{"formula": "GeO4Zr", "sg": "P-4m2, #115", "xc": "GW (G₀W₀@PBEsol)", "calculated E_g^dir [eV]": 2.247}
{"formula": "Sr2AlTaO6", "sg": "P4/mmm", "case": "+3.6% shear strain between [001] and [100]", "xc": "PBE", "calculated E_g^dir [eV]": 1.677}
{"formula": "Cd3SeTe2", "sg": "P3m1, #156", "xc": "HSE06@PBE", "calculated E_g^dir [eV]": 1.074}
{"formula": "AlBIn2N4", "sg": "Pm, #6", "xc": "SCAN", "calculated E_g^dir [eV]": 1.039}
{"formula": "LaBiAl2O6", "sg": "P4/mmm", "xc": "PBEsol", "calculated E_g^dir [eV]": 3.395}
{"formula": "Ge2SSe", "sg": "Pmn21", "case": "+2.4% shear strain between [100] and [001]", "xc": "GW (G₀W₀@PBE)", "calculated E_g^dir [eV]": 1.586, "experimental value": "unstrained Ge2SSe (alloy, Pnma): smallest direct gap 1.38 eV (polarised absorption and photoreflectance)"}
{"formula": "NaNbO3", "sg": "R3m, #160", "xc": "GW (G₀W₀@LDA)", "calculated E_g^dir [eV]": 5.093, "experimental value": "NaNbO3 (Pbcm): smallest direct gap 4.45 eV (295 K, spectroscopic ellipsometry)"}
{"formula": "OsPb", "sg": "P213, #198", "xc": "PBE", "remark": "doubtful: the gap is so narrow that the bands may be crossed or inverted", "calculated E_g^dir [eV]": 0.116}
{"formula": "ordered TiPtSi0.5Ge0.5", "sg": "P-4m2, #115", "case": "-1.2% uniaxial strain along [100]", "xc": "GW (G₀W₀@PBEsol)", "calculated E_g^dir [eV]": 1.219}
{"formula": "ordered Hf0.5Ti0.5O2", "sg": "Pmmm, #47", "xc": "GLLB-SC", "calculated E_g^dir [eV]": 3.899}
{"formula": "CuPt-ordered GaP0.5As0.5", "sg": "R3m, #160", "xc": "PBEsol", "calculated E_g^dir [eV]": 0.982, "experimental value": "GaP0.5As0.5 (alloy, F-43m): smallest direct gap 2.04 eV (polycrystal, 1e+17 carriers per cm³, 300 K, electroreflectance)"}
{"formula": "ordered InSe0.75S0.25", "sg": "P3m1, #156", "case": "+2% biaxial strain in the (0001) plane", "xc": "PBE+D3(BJ)", "remark": "doubtful: the gap is so narrow that the bands may be crossed or inverted", "calculated E_g^dir [eV]": 0.133}
{"formula": "Na2SiO3", "sg": "Cmc21", "case": "+2.4% biaxial strain in the (010) plane", "xc": "revPBE", "calculated E_g^dir [eV]": 4.420}
{"formula": "C3Si2Ti", "sg": "P3m1, #156", "case": "+3% uniaxial strain along [0001]", "xc": "LDA", "calculated E_g^dir [eV]": 1.086}
{"formula": "α-quartz O2Si", "sg": "P3121, #152", "case": "-2.4% biaxial strain in the (0001) plane", "xc": "HSE06@PBE", "calculated E_g^dir [eV]": 8.065, "experimental value": "unstrained O2Si (P42/mnm): optical gap 8.75 eV (single crystal, 290 K, optical absorption threshold)"}
{"formula": "ferroelectric H2O4PRb", "xc": "PBE", "calculated E_g^dir [eV]": 5.186}
{"formula": "t-HfO2", "case": "+2% uniaxial strain along [001]", "xc": "GW (G₀W₀@PBE)", "calculated E_g^dir [eV]": 6.196, "experimental value": "unstrained HfO2 (phase not stated): smallest direct gap 5.9 eV"}
{"formula": "Sn3S2Se4", "sg": "C2/m", "case": "C2/m order with 44% unlike pairs", "xc": "HSE06@PBE", "calculated E_g^dir [eV]": 1.472}
{"formula": "BaCuFS", "sg": "P4/nmm, #129", "case": "on the lattice of BaCuSeF", "xc": "PBE0", "calculated E_g^dir [eV]": 3.419, "experimental value": "unstrained BaCuFS (P4/nmm): band gap 3.2 eV (optical measurement)"}
{"formula": "ordered InP0.5As0.5", "sg": "P3m1, #156", "case": "-1.5% uniaxial strain along [0001]", "xc": "HSE06@PBE", "calculated E_g^dir [eV]": 0.886}
{"formula": "MoN2O2Ti", "sg": "C2/m, #12", "case": "+1% biaxial strain in the (010) plane, other dimensions held", "xc": "PBE", "calculated E_g^dir [eV]": 1.512}
{"formula": "Se2Th", "sg": "Pnma, #62", "xc": "WC", "calculated E_g^dir [eV]": 0.595}
{"formula": "CCsNO", "sg": "Pnma, #62", "xc": "HSE06@PBE", "calculated E_g^dir [eV]": 5.879}
{"formula": "beta-SeSn", "case": "+1.6% uniaxial strain along [001]", "xc": "HSE06@PBE", "remark": "doubtful", "calculated E_g^dir [eV]": 0.736, "experimental value": "unstrained SeSn (orthorhombic layered Pmcn, Pnma): smallest direct gap 1.05 eV (300 K, polarised white-light reflection/transmission)"}
{"formula": "Br2F2Ti", "sg": "Cmmm, #65", "xc": "HSE06", "calculated E_g^dir [eV]": 1.845}
{"formula": "O4PbS", "sg": "Pmn21, #31", "xc": "PBE", "calculated E_g^dir [eV]": 4.088}
{"formula": "C3Si", "sg": "P-4m2, #115", "case": "-1% biaxial strain in the (001) plane", "xc": "HSE06", "calculated E_g^dir [eV]": 2.881}
{"formula": "OZn", "sg": "P42/mnm, #136", "xc": "WC", "calculated E_g^dir [eV]": 0.936, "experimental value": "OZn (wurtzite, P63mc): band gap 3.2 eV"}
{"formula": "GeSb2SeTe3", "case": "2D sheet, +1% uniaxial strain along a shortest lattice vector", "xc": "PBE", "calculated E_g^dir [eV]": 0.458}
{"formula": "ordered LiTa0.5Nb0.5O3", "sg": "R-3, #148", "case": "+2.4% uniaxial strain along [0001], other dimensions held", "xc": "HSE06@PBE", "calculated E_g^dir [eV]": 4.979}
{"formula": "In3GaTeSe3", "sg": "Cm", "case": "+1% uniaxial strain along [001]", "xc": "optB86b-vdW", "calculated E_g^dir [eV]": 0.166}
{"formula": "S2SnZn", "case": "2D sheet", "xc": "SCAN", "calculated E_g^dir [eV]": 2.321}